DFT results

| compound | symmetry | case | functional | remark | result | observed |
|---|---|---|---|---|---|---|
| In3Ta5 | Cmmm | - | PET-OMAD-S (machine-learned potential) | - | formation energy 0.1 eV per atom | - |
| lead(II) telluride | P6_3/mmc | - | r2SCAN meta-GGA | doubtful | mean electron effective mass 0.17 electron masses | PbTe (halite, Fm-3m): electron mass 0.21 m_e (density-of-states) |
| Co5Ga6 | Immm | - | r2SCAN meta-GGA | - | volume 12 Å³ per atom | - |
| GaMgRu | Cmcm | - | PET-OMat-S (machine-learned potential) | - | bulk modulus 69 GPa | - |
| FeNi2 | Pnma | - | DFT-LDA | - | net magnetic moment 1.3 μB per atom | FeNi2 (alloy, Fm-3m): saturation moment per atom 1.444 μB (2 K, SQUID) |
| CuPt-ordered In2AsSb | R3m | at 2 GPa | r2SCAN meta-GGA | - | volume 31 Å³ per atom | - |
| Al3Ga3Sb7Sc | R3m | - | r2SCAN meta-GGA | - | hole mass (harmonic mean over directions) 0.189 m_e | - |
| TaMoSi | Pnma | - | WC | - | density of states within about 0.4 eV of the Fermi level 0.670 states/eV per atom | - |